Calculated properties

r2SCAN+rVV10 run on tetragonal AlTl₂Se₂Br (No. 119) finished: theoretical density = 6.83 g/cm^3, energy relative to competing phases = 36 meV per atom, atomization energy per atom = 3.42 eV atom⁻¹
r²SCAN run on orthorhombic IrRe(011) surface (No. 51) finished: work function Φ = 5.0 eV
learned potential, on a structure that it relaxed and DFT didn't run on AlMnCu₂ Heusler alloy(100) surface finished: E_ads(H) (MLIP relaxation and energy) = -0.35 eV
PBEsol run on orthorhombic RuTaAs (No. 62) finished: cell volume per atom = 15 Å³/atom
r²SCAN run on orthorhombic Co₂HfSiC (No. 63) finished: net spin moment = 0.0 Bohr magnetons per atom
HSE06 run on MgZnO2 (I41/amd) finished: computed direct gap E_g^dir = 4.89 eV; vs experiment: MgZnO2 (alloy, P63mc): band gap = 4.5 eV (film)
HSE06 run on TlCuThSe3 (Cmcm) finished: computed electronic band gap = 2.3 eV
HSE06 run on ferroelectric tin hypothiodiphosphate finished: computed direct gap E_g^dir = 2.73 eV
LDA run on TiC/HfO₂ (1.8 nm)/SiO₂ (0.7 nm) gate stack with 3 vacancies in the oxygen plane, 4 vacancies in the contact plane and 2 O in the second plane finished: Vth = 0.455 V, log₁₀ of the gate current density J_g = -4.67 A/cm², sheet carrier concentration in the channel = 3.53 10¹²/cm², effective work function = 4.66 eV, work of separation (WoS) = 9.83 J/m2
HSE06 run on monoclinic AuPt₇O₁₆ (No. 12) finished: theoretical density = 11.79 g/cm^3
PBE run on fcc cobalt, nonmagnetic calculation finished: formation enthalpy = 0.2 eV atom⁻¹; vs experiment: Co (β, fcc, Fm-3m): formation enthalpy = 0.11 kcal/mol (298 K, relative to hexagonal α-Co)
HSE (33% exact exchange) defect energies in mass action run on Ge-doped AlSb (10^20.7 cm⁻³) grown at 900 °C with an anion share of 0 finished: decimal logarithm of the hole number density per cubic centimetre = 20.28, supersaturation of the dopant = 0.238 eV
r2SCAN+rVV10 run on orthorhombic Nb₈Ba₃O₁₃ (No. 47) finished: computed electronic band gap = 0.0 eV
r²SCAN run on monoclinic Pt₂YPr₂ (No. 12) finished: cell volume per atom = 27 Å³/atom
r²SCAN run on rhombohedral ordered Na₁.₅Li₀.₅MoO₄ (No. 166) finished: cell volume per atom = 13 Å³/atom
r2SCAN+rVV10 run on orthorhombic ZnBePoTe (No. 31) finished: cell volume per atom = 26 Å³/atom
RPBE run on monoclinic RhTe₄(100) surface (No. 14) finished: energy of hydrogen adsorption with the revised Perdew–Burke–Ernzerhof (RPBE) functional = 0.21 eV, E_ads of CO (RPBE) = -0.02 eV, DFT-RPBE adsorption energy of atomic hydrogen minus that of CO = 0.23 eV
PBEsol run on HfO2: the (−111) surface of monoclinic HfO2 with 3 F, 1 O and 2 H added, structure c86f0a finished: ΔE vs. initial structure = -2.89 eV
PBE run on cubic IrCa (No. 221) finished: theoretical density = 9.72 g/cm^3, energy relative to competing phases = 386 meV per atom, atomization energy per atom = 4.63 eV atom⁻¹, density of states at the Fermi energy = 0.54 per eV per atom
PBE run on rhombohedral Th₄CsAs₅ (No. 166) finished: net spin moment = 0.0 Bohr magnetons per atom
r²SCAN run on CsLiTl2O4 (R3m) finished: theoretical density = 8.12 g/cm^3, energy relative to competing phases = 54 meV per atom, atomization energy per atom = 3.34 eV atom⁻¹
PBE run on Σ5(310) symmetric tilt grain boundary of Ir with segregated B and H finished: grain-boundary energy γ_GB = -0.050 J/m2, excess free volume per unit boundary area = 0.640 Å
r²SCAN run on tetragonal Ga₂Pd₂Ba (No. 129) finished: net spin moment = 0.0 Bohr magnetons per atom
HSE06 run on Cs2HfF6 (P-3m1) finished: computed direct gap E_g^dir = 9.68 eV